First-principles data

- Mg3SSe2 in P3m1: DFT-r2SCAN heat of formation -1.52 eV per atom
- LiAlO2 in P41212: revTPSS (remark: doubtful: it includes the strain energy of another functional's geometry) heat of formation -2.75 eV per atom; vs measured: formation enthalpy = -1188 kJ/mol (298.15 K, isoperibol solution calorimetry)
- NiRuGeSi in P21: PET-OMat-S (machine-learned potential) heat of formation -0.41 eV per atom
- Sn3WS8 in R-3m: DFT (LDA) (remark: doubtful: it includes the strain energy of another functional's geometry) heat of formation -0.54 eV per atom
- AlGaB4As6 in Cm: PET-OMat-S (machine-learned potential) heat of formation 0.01 eV per atom
- hawleyite (cadmium sulfide): PET-OMat-S (machine-learned potential) heat of formation -0.65 eV per atom; vs measured: formation enthalpy = -147.6 kJ/mol (powder, 298 K, oxide melt drop solution calorimetry)
- SnGe in P-3m1: DFT-PBE heat of formation 0.12 eV per atom
- AlGaZnO4 in Imma: DFT-PBE (remark: doubtful: it includes the strain energy of another functional's geometry) heat of formation -2.15 eV per atom
- Ta3CrV2C6 in P-6: DFT-PBE heat of formation 0.01 eV per atom
- Mg2ZnO3 in P21/m: DFT (LDA) heat of formation -2.63 eV per atom
- Nb2Ta2Li2AgKO12 in R3: MACE-MPA-0 (machine-learned potential) heat of formation -2.53 eV per atom
- GaInSc2O6 in R3: DFT-PBE (remark: doubtful: it includes the strain energy of another functional's geometry) heat of formation -2.55 eV per atom
- hafnium tritelluride in P21/m, ultrathin sheet, layer number N = 1: PBE+D3(BJ) heat of formation -0.53 eV per atom
- Sn3SrBa2O9 in P-3m1: DFT-PBE heat of formation -2.17 eV per atom
- CdZn3Mg2SSe5 in P3m1: PBE+D3(BJ) (remark: doubtful: it includes the strain energy of another functional's geometry) heat of formation -0.81 eV per atom
- AlTlPAs in Pm: r²SCAN+SOC (remark: doubtful: it includes the strain energy of another functional's geometry) heat of formation -0.25 eV per atom
- Al2Ga2InSb5 in Imm2: DFT-PBE heat of formation -0.16 eV per atom
- WNbO4 in P21/c: rSCAN (remark: doubtful: it includes the strain energy of another functional's geometry) heat of formation -2.07 eV per atom
- cesium germanium iodide in P4/mbm: DFT-PBEsol (remark: doubtful: it includes the strain energy of another functional's geometry) heat of formation -1.00 eV per atom
- lanthanum silver oxysulfide in P4/nmm: DFT-PBE heat of formation -2.00 eV per atom
- Nb2Ta2C3 in R3m: MACE-MPA-0 (machine-learned potential) heat of formation -0.56 eV per atom
- manganese disulfide in P-1, ultrathin sheet, layer number N = 1: SevenNet-0+D3(BJ) (machine-learned potential) (remark: doubtful) heat of formation -0.58 eV per atom
- Sb4Se3Te3 in P-1: MACE-MPA-0+D3(BJ) (machine-learned potential) heat of formation -0.20 eV per atom
- GeSnO4 in Cmmm: DFT-PBEsol heat of formation -1.68 eV per atom
- Al3InPAs3 in Pmm2: DFT (LDA) (remark: doubtful: it includes the strain energy of another functional's geometry) heat of formation -0.40 eV per atom
- magnesium orthosilicate in Pbam: DFT-PBEsol heat of formation -2.81 eV per atom; vs measured: Mg2SiO4 (Pnma): formation enthalpy = -2179.4 kJ/mol, or -3.2268 eV/atom (298 K)
- BiInCs2BrCl5 in I4mm: PET-OMat-S (machine-learned potential) heat of formation -1.55 eV per atom
- NbTa3S8, ultrathin sheet: DFT (LDA) (remark: doubtful: it includes the strain energy of another functional's geometry) heat of formation -1.16 eV per atom
- YLaO2I2 in Imma: DFT (LDA) (remark: doubtful: it includes the strain energy of another functional's geometry) heat of formation -3.16 eV per atom
- K2NiF4-type barium orthoplumbate: MACE-MPA-0 (machine-learned potential) heat of formation -2.12 eV per atom
- SnZnAsP in Cc: DFT-r2SCAN heat of formation -0.27 eV per atom
- Rb4Au7Sn2 in R-3m: LAK (remark: doubtful: it includes the strain energy of another functional's geometry) heat of formation -0.47 eV per atom